Computed values

Within DFT (LDA), Sb₄NBr (P3m1, no. 156) (cell parameters taken from Sb₄NI) is found to have a theoretical bandgap energy of 0.00 eV.
Within HSE06@PBE, InGa₂AlAs₄ (Pm, no. 6) (uniaxially strained by +2.4% along [010]) is found to have a theoretical bandgap energy of 1.15 eV.
Zr₃Si₃N₈ (R3, no. 146) (uniaxially strained by -0.5% along [0001]) was studied in PBE0@PBE, where its theoretical bandgap energy equals 4.47 eV.
Within PBE0, zinc-blende InP (F-43m) is found to have a theoretical bandgap energy of 2.01 eV. When InP (F-43m) is measured, the band gap is 1.35 eV (cubic (-43m)).
CdZn₄S₅ (R3m, no. 160) was studied in HSE06+D3(BJ), where its theoretical bandgap energy equals 2.83 eV. In experiments on CdZn4S5 (alloy, F-43m), the band gap is 3.25 eV (film, 190 nm, optical absorption).
Within HSE06@PBE, ZnIn₂Se₄ (Aem2, no. 39) is found to have a theoretical bandgap energy of 1.75 eV. When ZnIn2Se4 (defect chalcopyrite, I-4) is measured, the band gap is 1.82 eV (photoelectric).
Within DFT (LDA), HfVS₄ (C2/m, no. 12) (non-spin-polarized) is found to have a theoretical bandgap energy of 0.00 eV.
Within DFT-r2SCAN, Pb₅S₄Se (C2/m, no. 12) (biaxially strained by -1.5% in the (001) plane) is found to have a theoretical bandgap energy of 0.41 eV.
K2MgSiO4 (F-43m) was studied in HSE06@PBE, where its theoretical bandgap energy equals 4.41 eV.
face-centered cubic Au (5 GPa) was studied in DFT (LDA), where its theoretical bandgap energy equals 0.00 eV. Experiment gives Au (Fm-3m) at ambient pressure a band gap of 0 eV (a metal, no gap).
α-GeTe (R3m) was studied in DFT-HSE06, where its theoretical bandgap energy equals 0.72 eV. Measurements on it find a band gap of 0.6 eV (distorted rock salt).
InAlHf₂O₆ (P4/mmm, no. 123) was studied in DFT-PBEsol, where its theoretical bandgap energy equals 0.00 eV.
LaAlSe₃ (I-4m2, no. 119) was studied in DFT-PBE, where its theoretical bandgap energy equals 0.27 eV.
Within DFT-PBE, TaZrTe₄ (P2/m, no. 10) is found to have a theoretical bandgap energy of 0.00 eV.
Within PBE+D3(BJ), MoSeTe (P3m1) is found to have a theoretical bandgap energy of 0.39 eV.
Within DFT (LDA), RuNbO₄ (Cmmm, no. 65) (uniaxially strained by +1.2% along [100]) is found to have a theoretical bandgap energy of 0.00 eV.